Y2Li3As2P in R-3m; r2SCAN+rVV10; calculated E_gap 0.00 eV
Gd4O3N2 in Cm; DFT (PBE); maximum local magnetic moment 6.78 μB; μ_0M_s 0.00 T; E(lowest non-FM order) − E(FM) -10 meV per magnetic atom
Be2Fe3Ge in P6/mmm; r2SCAN meta-GGA; atomic volume 12.7 Å^3/atom
Rb2O7Cl in P21/m; r2SCAN meta-GGA; E_f -0.70 eV per atom
Bi2Pb2Te5 in P-3m1; HSE06 hybrid DFT; calculated E_gap 1.01 eV
BaNb2O6 in Pbam; HSE06 hybrid DFT; magnetic moment per atom 0.00 Bohr magnetons per atom
Ni2Fe7Y3 in R-3m; r2SCAN meta-GGA; maximum local magnetic moment 2.71 μB; μ_0M_s 1.00 T; unsigned degree of spin polarisation at EF 48 %; E(lowest non-FM order) − E(FM) 8 meV per magnetic atom
InRh2Sm2 in P4/mbm; r2SCAN meta-GGA (remark: 4f levels left out); calculated E_gap 0.00 eV
MnCdCl4 in Fdd2; r2SCAN+U; maximum local magnetic moment 4.50 μB; μ_0M_s 0.00 T; E(lowest non-FM order) − E(FM) -13 meV per magnetic atom
Cr2AgK3O8 in P-3m1; r2SCAN+rVV10; density 3.54 g/cm³; ΔE vs. competing phases -2 meV per atom; energy of cohesion 4.52 eV per atom
PaLaSe4 in P2/m; HSE06 hybrid DFT; calculated smallest valence-to-conduction band separation at the same k-point 2.35 eV
Gd2CF2 in P-3m1; r2SCAN meta-GGA; magnetic moment per atom 0.00 Bohr magnetons per atom
Ta3Li2N5 in C2/m; r2SCAN meta-GGA; magnetic moment per atom 0.00 Bohr magnetons per atom
C6P2O5 in C2; r2SCAN meta-GGA; density 2.15 g/cm³; ΔE vs. competing phases 64 meV per atom; energy of cohesion 6.20 eV per atom
CrB3O6 in P63/mmc; r2SCAN meta-GGA; density 2.47 g/cm³; ΔE vs. competing phases 75 meV per atom; energy of cohesion 6.37 eV per atom
PtNi2Ge in I4/mcm; r2SCAN meta-GGA; shear modulus G 71 GPa; Young modulus 192 GPa
Ni3HfMg2 in P-3m1; r2SCAN meta-GGA; density 7.73 g/cm³; ΔE vs. competing phases 96 meV per atom; energy of cohesion 4.19 eV per atom; electronic DOS g(EF) 0.67 per eV per atom
Hg5O2I2 in P-1; r2SCAN+D4; magnetic moment per atom 0.00 Bohr magnetons per atom
PdMgTl2F6 in I4/mmm; r2SCAN+rVV10; density 7.17 g/cm³; energy of cohesion 3.98 eV per atom
BaAg2SiTe4 in I-42m; DFT (PBE); density 5.62 g/cm³; ΔE vs. competing phases 4 meV per atom; energy of cohesion 3.17 eV per atom
CrNiO3 in R3c; r2SCAN+U; maximum local magnetic moment 2.23 μB; μ_0M_s 0.99 T; unsigned degree of spin polarisation at EF 100 %; E(lowest non-FM order) − E(FM) 42.8 meV per magnetic atom
PtCrSb in F-43m; r2SCAN meta-GGA; magnetic moment per atom 0.00 Bohr magnetons per atom
FeN in Pm-3m; r2SCAN meta-GGA; atomic volume 9.2 Å^3/atom [experimental value: FeN (F-43m): volume = 9.99 Å³/atom (diffraction)]
Cu2Li2GeO5 in C2; a test of r2SCAN's magnetic order (no splitting calculated); HSE06 mean altermagnetic band splitting 0.000 eV
NaFe2Se2 in C2/m; r2SCAN meta-GGA; density 4.91 g/cm³; energy of cohesion 3.67 eV per atom; electronic DOS g(EF) 0.168 per eV per atom
NbAgRb2S4 in I-4; r2SCAN+rVV10; atomic volume 29.1 Å^3/atom [experimental value: NbAgRb2S4 (Fddd): volume = 29.60 Å³/atom (diffraction)]
NaLi2Bi in Fm-3m; r2SCAN+rVV10; density 4.91 g/cm³; ΔE vs. competing phases -17 meV per atom; energy of cohesion 2.33 eV per atom
TlSbB2O6 in Ama2; r2SCAN meta-GGA; E_f -1.96 eV per atom
V2ZnO6 in I4/mmm; r2SCAN meta-GGA; atomic volume 27.1 Å^3/atom [experimental value: V2ZnO6 (C2): volume = 11.07 Å³/atom (diffraction)]
TiAl3-type Ga3Nb; r2SCAN meta-GGA; density 8.00 g/cm³; energy of cohesion 4.08 eV per atom; electronic DOS g(EF) 0.147 per eV per atom
MnB4 in Pnnm; r2SCAN meta-GGA; shear modulus G 263 GPa; Young modulus 601 GPa
Pd2La2O5 in P42/m; r2SCANh; magnetic moment per atom 0.00 Bohr magnetons per atom